compound  space group  case  theory  remark  result  experiment
W₂TiSnS₈  P-6m2  -  r2SCAN+rVV10  -  near-Fermi-level density of states (DOS, window half-width ≈ 0.4 eV) 0.195 states/eV per atom  -
Hf2SSe3  -  sheet  rSCAN  -  E_vac − E_VBM 6.07 eV  -
MgS  P6₃mc  under biaxial strain of +2% in the (0001) plane, other dimensions fixed  DFT-PBEsol  -  electron effective mass 0.25 mₑ  -
BiTaSe4  Cm  -  PET-OMat-S (machine-learned potential)  -  mean atomic volume 29.8 Å3/atom  -
GdRu₂Ge₂  I4/mmm  lattice fixed to that of GdRu₂Si₂  DFT (LDA)  -  magnetic moment per atom 1.41 μB/atom  unstrained GdRu2Ge2 (I4/mmm): saturation moment per atom = 1.4 μB (in a saturating field, 2 K, vibrating-sample magnetometry)
AlB2-type ScB₂  -  -  RPBE  -  theoretical band-gap energy 0.00 eV  band gap = 0 eV (a metal, no gap)
CdPbSSe  R3m  under biaxial strain of +0.5% in the (11-20) plane  DFT-PBEsol  -  m_h* (harmonic average over directions) 0.416 mₑ; strain energy 0.278 meV per atom; mean biaxial stress (tension positive) 0.473 GPa  -
InGaSe₂  -  two-dimensional structure  DFT (r2SCAN)  doubtful  E_vac − E_VBM 6.28 eV  -
Hf2CN  R-3m  +0.5% uniaxial strain along [100]  DFT-PBE  -  unit cell dimension a 3.259 Å; unit-cell edge length c 15.90 Å; theoretical density 13.08 g/cm3; mean distance to the closest neighbouring atom 2.292 Å; shortest Hf–neighbor distance in the first coordination shell 2.286 Å; longest center-to-vertex distance in the Hf coordination polyhedron 2.318 Å  -
Zr2NbO6  P-3m1  -  DFT-PBE  -  near-Fermi-level density of states (DOS, window half-width ≈ 0.2 eV) 0.664 states/eV per atom  -
Li₂TiWO₆  R3  -  DFT (r2SCAN)  -  theoretical direct gap E_g,dir 3.167 eV  -
PtNi3Si4  Pm  -  DFT-PBEsol  -  unit cell dimension a 5.193 Å; unit-cell parameter b 3.427 Å; unit-cell edge length c 5.671 Å; theoretical density 7.955 g/cm3; mean distance to the closest neighbouring atom 2.300 Å; lattice angle β of the conventional cell 90.25 deg  -
Si₃As₄  P31c  -  DFT (r2SCAN)  -  theoretical direct gap E_g,dir 0.742 eV  -
Mo2SSe2Te  P3m1  +0.5% biaxial strain in the (0001) plane  PBE+D3(BJ)  without LO-TO splitting  maximum zone-center phonon frequency (no LO-TO splitting) 415 cm-1  -
SnPbSi  Cm  -  DFT-PBE  -  near-Fermi-level density of states (DOS, window half-width ≈ 0.2 eV) 0.127 states/eV per atom  -
Fe₄Co₃Ni  P4/mmm  -  PET-OMat-S (machine-learned potential)  -  mean atomic volume 11.5 Å3/atom  -
KRuO₄  I4₁/a  -  DFT-PBE  -  magnetic moment per atom 0.17 μB/atom  -
orthorhombic Ag₃Sn  -  under biaxial strain of +1.5% in the (001) plane, other dimensions fixed  DFT-PBE  -  near-Fermi-level density of states (DOS, window half-width ≈ 0.2 eV) 0.287 states/eV per atom; mean biaxial stress (tension positive) 2.259 GPa  -
Li₅TaO₅  C2/m  under uniaxial strain of +1.6% in the [100] direction, other dimensions fixed  optB88-vdW  doubtful  electron effective mass 1.01 mₑ  -
BaHfTi₂O₇  Imma  -  DFT (LDA)  -  electron effective mass 0.94 mₑ  -
Sr2AlNbO6  P4/mmm  -  DFT-PBEsol  -  formation energy -3.05 eV atom⁻¹  -
FeCoMn₂  F-43m  under biaxial strain of -1% in the (111) plane  MEAM (force field)  -  strain energy 2.546 meV per atom; mean biaxial stress (tension positive) -3.541 GPa  -
MnFePtNi  Pmmm  +0.8% uniaxial strain along [100]  SevenNet-l3i5 (machine-learned potential)  -  mean atomic volume 12.7 Å3/atom  -
Y₂Al₅BN₈  P3m1  at 9 GPa  DFT-PBE  -  unit cell dimension a 3.179 Å; unit-cell edge length c 20.58 Å; theoretical density 4.016 g/cm3; mean distance to the closest neighbouring atom 1.859 Å; shortest Y–neighbor distance in the first coordination shell 2.092 Å; longest center-to-vertex distance in the Y coordination polyhedron 2.300 Å  -
ZnSnN₂  P3m1  -  SevenNet-l3i5 (machine-learned potential)  -  mean atomic volume 14.1 Å3/atom  -
CdZnTe₂  Pmm2  under biaxial strain of +1.5% in the (001) plane  DFT-PBEsol  -  m_h* (harmonic average over directions) 0.150 mₑ  -
KLiTa₂O₆  R3  under biaxial strain of +1.5% in the (0001) plane, other dimensions fixed  DFT (r2SCAN)  -  strain energy 3.156 meV per atom; mean biaxial stress (tension positive) 3.256 GPa  -
GeSi₃  Pm  -  DFT-PBEsol  -  mean atomic volume 20.6 Å3/atom  -
ScIn2AlO6  R3  -  HSE03  -  theoretical band-gap energy 4.10 eV  -
In₂GaAlS₆  P-6m2  -  revPBE+D3(BJ)  -  m_h* (harmonic average over directions) 0.836 mₑ  -
MgCdZnO3  P21  -3% biaxial strain in the (001) plane  DFT-PBEsol  doubtful: it relaxed to a cell whose proportions differ from the given one's by over 8%  electron effective mass 0.20 mₑ  -
Li₅PS₄Cl₂  Amm2  -  DFT (r2SCAN)  -  m_h* (harmonic average over directions) 1.463 mₑ  -